| crystal | space group | method | result | experiment |
|---|---|---|---|---|
| Ga2MgGeN4 | I-42m, no. 121 | DFT-HSE06 | calculated smallest direct band-gap energy Eg,dir 3.43 eV; calculated SOC-corrected band gap 3.43 eV | - |
| ordered W0.5Mo0.5S2 | Pmmn, no. 59 | HSE06+D3 | calculated smallest direct band-gap energy Eg,dir 1.98 eV; theoretical density 6.76 g/cc; ΔE vs. competing phases -2 meV/atom | W0.5Mo0.5S2 (alloy, P63/mmc): smallest direct gap = 1.92 eV (80 K, reflectance) |
| IrYH6 | F-43m, no. 216 | DFT-HSE06 | calculated smallest direct band-gap energy Eg,dir 4.81 eV | - |
| ordered Ge0.25Si0.75C | Pmn21, no. 31 | HSEsol | calculated smallest direct band-gap energy Eg,dir 3.39 eV; calculated SOC-corrected band gap 3.12 eV; theoretical density 4.04 g/cc; ΔE vs. competing phases 91 meV/atom | - |
| chalcopyrite BeSiAs2 | I-42d | r2SCANh | calculated smallest direct band-gap energy Eg,dir 1.77 eV; calculated SOC-corrected band gap 1.67 eV; theoretical density 4.12 g/cc; ΔE vs. competing phases -123 meV/atom | - |
| CH2O2F2·HF | P-1, no. 2 | DFT-HSE06 | calculated smallest direct band-gap energy Eg,dir 9.17 eV | - |
| Ir2Si3Te3 | R-3, no. 148 | DFT-r2SCAN | calculated smallest direct band-gap energy Eg,dir 1.34 eV | - |
| TaZnSrN3 | Cc, no. 9 | DFT-HSE06 | calculated smallest direct band-gap energy Eg,dir 3.98 eV; calculated SOC-corrected band gap 3.69 eV; theoretical density 6.76 g/cc; ΔE vs. competing phases -2 meV/atom | - |
| Ruddlesden-Popper Ba2SnO4 | I4/mmm | DFT-HSE06 | calculated smallest direct band-gap energy Eg,dir 4.80 eV | - |
| Ga4Tl2Te9 | P4/m, no. 83 | DFT-HSE06 | calculated smallest direct band-gap energy Eg,dir 1.56 eV | - |
| LiInSb4 | Pnma | DFT-HSE06 | calculated smallest direct band-gap energy Eg,dir 0.74 eV | - |
| AuCoO2 | P63/mmc, no. 194 | r2SCANh | calculated smallest direct band-gap energy Eg,dir 2.18 eV; theoretical density 10.99 g/cc; ΔE vs. competing phases -54 meV/atom | - |
| Mn2WP12 | C2/c, no. 15 | DFT-HSE06 | calculated smallest direct band-gap energy Eg,dir 0.98 eV | - |
| RuGa3 | P42/mnm | DFT-HSE06 | calculated smallest direct band-gap energy Eg,dir 1.23 eV | - |
| MgK4P14 | P-1, no. 2 | LAK | calculated smallest direct band-gap energy Eg,dir 2.57 eV | - |
| Ga5AuTe8 | P-42m, no. 111 | DFT-HSE06 | calculated smallest direct band-gap energy Eg,dir 0.98 eV | - |
| BeNH | Pmn21, no. 31 | DFT-HSE06 | calculated smallest direct band-gap energy Eg,dir 5.24 eV | - |
| Al3Sb4 | R3m | DFT-HSE06 | calculated smallest direct band-gap energy Eg,dir 1.08 eV | - |
| Cs2PbSi | I41/a | DFT-HSE06 | calculated smallest direct band-gap energy Eg,dir 1.28 eV; calculated SOC-corrected band gap 1.13 eV; theoretical density 4.78 g/cc; ΔE vs. competing phases 15 meV/atom | - |
| anti-bixbyite Mg3As2 | - | DFT-HSE06 | calculated smallest direct band-gap energy Eg,dir 2.04 eV | band gap = 2.6 eV (cubic) |
| BaGe2As2 | P42mc | DFT-HSE06 | calculated smallest direct band-gap energy Eg,dir 0.91 eV; theoretical density 5.35 g/cc; ΔE vs. competing phases -19 meV/atom | density = 5.37 g/cm³ (single crystal, measured density) |
| AlBa3O4F | Pnma, no. 62 | DFT-HSE06 | calculated smallest direct band-gap energy Eg,dir 4.93 eV | - |
| WMnSr2O6 | P21/c, no. 14 | DFT-HSE06 | calculated smallest direct band-gap energy Eg,dir 2.92 eV | - |
| ordered Cs2Hg1.5Zn1.5GeSe6 | C2/c, no. 15 | DFT-HSE06 | calculated smallest direct band-gap energy Eg,dir 1.89 eV | - |
| Hg3Zn5Se8 | P-4 | DFT-HSE06 | calculated smallest direct band-gap energy Eg,dir 1.33 eV | - |
| In2Si2O7 | Pnma, no. 62 | r2SCANh | calculated smallest direct band-gap energy Eg,dir 4.00 eV; theoretical density 5.19 g/cc; ΔE vs. competing phases 83 meV/atom | In2Si2O7 (C2/m): density = 5112 kg/m³ |
| LuCuO2 | R-3m | DFT-HSE06 | calculated smallest direct band-gap energy Eg,dir 4.08 eV; calculated SOC-corrected band gap 3.90 eV | - |
| Os2GeP2S | Pm, no. 6 | DFT-HSE06 | calculated smallest direct band-gap energy Eg,dir 1.73 eV; theoretical density 10.01 g/cc; ΔE vs. competing phases 46 meV/atom | - |
| CaLaO4F | Cm, no. 8 | DFT-HSE06 | calculated smallest direct band-gap energy Eg,dir 5.60 eV | - |
| ThMo6S8 | R-3 | DFT-HSE06 | calculated smallest direct band-gap energy Eg,dir 1.59 eV; calculated SOC-corrected band gap 1.39 eV | - |
| GaAuTi | R3m, no. 160 | DFT-r2SCAN | calculated smallest direct band-gap energy Eg,dir 0.52 eV | - |
| NbBiO4 | Pnna, no. 52 | r2SCANh | calculated smallest direct band-gap energy Eg,dir 4.37 eV; theoretical density 7.29 g/cc | NbBiO4 (phase not stated): density = 7.297 g/cm³ (from XRD lattice parameters); NbBiO4 (P-1): optical gap = 3.36 eV (at an unstated temperature, by diffuse reflectance, on a polycrystal) |